{"compound": "Te3SeO12", "space_group": "P2", "method": "DFT-PBEsol", "enthalpy of formation [eV per atom]": -0.7}
{"compound": "CuRhS2", "space_group": "R-3m, No. 166", "method": "rev-vdW-DF2", "calculated lowest direct band-gap energy E_dir [eV]": 0.932}
{"compound": "LaGd2In3", "space_group": "P4/mmm, No. 123", "method": "DFT-PBEsol", "total magnetic moment per atom [μ_B/atom]": 2.5}
{"compound": "Nb2VC3", "space_group": "P4/mmm", "method": "DFT (LDA)", "near-Fermi-level density of states (DOS, window half-width ≈ 0.4 eV) [states/eV per atom]": 0.486}
{"compound": "ZnBi2F8", "space_group": "C2/m, No. 12", "method": "GW (G₀W₀@HSE06)", "calculated band gap [eV]": 7.7}
{"compound": "LaCu2Si", "space_group": "R-3m, No. 166", "method": "DFT-r2SCAN", "cell volume per atom [Å3/atom]": 19}
{"compound": "CsSnGaF6", "space_group": "P1", "system": "-1.2% uniaxial strain along [001]", "method": "DFT-PBEsol", "remark": "doubtful", "nearest-neighbor distance averaged over all atoms [Å]": 2.055, "minimum first-shell coordination distance d_min of F [Å]": 1.847}
{"compound": "Sr2ZnO3", "space_group": "Immm", "method": "DFT (LDA)", "calculated lowest direct band-gap energy E_dir [eV]": 1.128}
{"compound": "SnHgSeTe", "space_group": "Pmc2_1, No. 26", "method": "r2SCAN+rVV10", "enthalpy of formation [eV per atom]": -0.2}
{"compound": "Y2SiSe", "space_group": "R-3m", "method": "DFT-PBEsol", "Debye temperature ΘD from the average sound velocity [K]": 334.4}
{"compound": "TiPtAu", "space_group": "I4mm, No. 107", "method": "MN15-L", "calculated band gap [eV]": 0.0}
{"compound": "GeO2", "space_group": "C2/m, No. 12", "method": "DFT-r2SCAN", "cell volume per atom [Å3/atom]": 10, "lab value": "GeO2 (P42/mnm): volume 9.22 Å³/atom (diffraction)"}
{"compound": "AlAsSiSe", "space_group": "P3m1, No. 156", "method": "PET-MAD-S 1.6+D3(BJ) (machine-learned potential)", "VRH shear modulus G [GPa]": 23.82, "modulus of elasticity (Hill average) [GPa]": 58.62, "second-order elastic constant C11 [GPa]": 119.6, "second-order elastic constant C12 [GPa]": 28.86, "second-order elastic constant C13 [GPa]": 12.22, "second-order elastic constant C33 [GPa]": 37.16}
{"compound": "Bi2O2Se", "space_group": "I4/mmm, No. 139", "system": "(100) biaxial strain, ε∥ = +3%, ε⊥ = 0", "method": "DFT (LDA)", "lowest optical-branch frequency at the BZ center (negative for an imaginary mode) [cm⁻¹]": -48.37}
{"compound": "BaMg2P2O8", "space_group": "R-3, No. 148", "method": "DFT-PBEsol", "lowest optical-branch frequency at the BZ center (negative for an imaginary mode) [cm⁻¹]": 84.67, "mean electronic dielectric constant ε∞": 2.936, "orientation-averaged phonon thermal conductivity at 300 K [W/m·K]": 3.691, "lattice thermal conductivity perpendicular to the c axis at 300 K [W/m·K]": 4.713, "c-axis component of the lattice thermal conductivity tensor at 300 K [W/m·K]": 1.649, "Tr(κL)/3 at 300 K with zero isotopic mass variance [W/m·K]": 3.725}
{"compound": "Tl2PtBr2Cl4", "space_group": "I4/mmm, No. 139", "method": "WC", "mh* (harmonic average over directions) [m₀]": 0.954, "largest normal-mode wavenumber at the simulation cell's Brillouin-zone center [cm⁻¹]": 337.9}
{"compound": "Y2ScRh3Ni3In3", "space_group": "Imm2", "system": "+0.5% biaxial strain in the (010) plane", "method": "DFT-r2SCAN", "near-Fermi-level density of states (DOS, window half-width ≈ 0.4 eV) [states/eV per atom]": 0.641, "E(ε) − E(0) [meV per atom]": 0.536, "average of the two in-plane principal stresses (tension taken as positive) [GPa]": 0.938}
{"compound": "IrNiCuAl", "space_group": "F-43m, No. 216", "method": "N12", "enthalpy of formation [eV per atom]": -0.4}
{"compound": "BaHOI", "space_group": "P63mc", "system": "at 1.5 GPa", "method": "r2SCANh", "calculated lowest direct band-gap energy E_dir [eV]": 5.149}
{"compound": "LiMgAuSe2", "space_group": "Pccm, No. 49", "method": "DFT-PBEsol", "remark": "without LO-TO splitting", "highest optical phonon frequency at Γ [cm⁻¹]": 358}
{"compound": "Hg7Se5Te2", "space_group": "R3m, No. 160", "method": "DFT-PBEsol", "VRH shear modulus G [GPa]": 13.83, "modulus of elasticity (Hill average) [GPa]": 37.85, "second-order elastic constant C11 [GPa]": 71.26, "second-order elastic constant C12 [GPa]": 38.39, "second-order elastic constant C13 [GPa]": 33.87, "second-order elastic constant C33 [GPa]": 77.39}
{"compound": "YNiGe2", "space_group": "Amm2, No. 38", "method": "DFT-PBEsol", "near-Fermi-level density of states (DOS, window half-width ≈ 0.2 eV) [states/eV per atom]": 0.511, "⟨vF⟩ [10⁵ m/s]": 3.647}
{"compound": "ordered WS1.75Se0.25", "space_group": "Cm, No. 8", "method": "r2SCAN+D3(BJ)", "remark": "without LO-TO splitting", "highest optical phonon frequency at Γ [cm⁻¹]": 440}
{"compound": "HfTi4Mn", "space_group": "C2/m, No. 12", "system": "-2.4% biaxial strain parallel to (001)", "method": "DFT-PBEsol", "lowest optical-branch frequency at the BZ center (negative for an imaginary mode) [cm⁻¹]": 107.9}